MS0 predicts that AuAg2S2 (space group I4/mmm) has a heat of formation of 0.01 eV/atom.
MS2 predicts that CaAg2 (space group P6/mmm, hexagonal) (remark: doubtful: it includes the strain energy of another functional's geometry) has a heat of formation of -0.20 eV/atom. Experimentally, CaAg2 (KHg2 type, Imma) has a formation enthalpy of -72.31 kJ/mol, or -0.2498 eV/atom (solution calorimetry).